Calculated properties

| Formula | Symmetry | Case | Theory | Remark | Calculated min. direct gap [eV] | experiment |
|---|---|---|---|---|---|---|
| beta-CuCl(10-10) | - | 13.2 Å thick film | HSEsol | - | 2.633 | bulk CuCl (F-43m): band gap 3.39 eV (2 K) |
| Li₃LaCSe | P3m1 | - | DFT (r2SCAN) | - | 2.030 | - |
| rock-salt AlN(110) | - | 5.7 Å thick film | DFT (PBEsol) | - | 0.768 | AlN (F-43m): smallest direct gap 5.93 eV (film, spectroscopic ellipsometry) |
| rubidium oxide (Rb₂O) | R-3m | (10-11) surface plane, 14.6 Å thick film | HSE06@PBE | doubtful: the step to a band edge, which was taken from another method's bands, may not hold here | 1.607 | - |
| LiSi₂N₃ | Cmc2₁ | - | DFT (PBEsol) | - | 5.452 | - |
| MoSSe | Cm | - | HSE06@PBE | - | 1.880 | - |
| AlBr3 | C2/m | sheet, 3 layers | HSE06@PBE | - | 4.990 | - |
| lead zirconium titanium oxide (Pb₂ZrTiO₆) | Amm2 | - | DFT-LDA | - | 2.102 | - |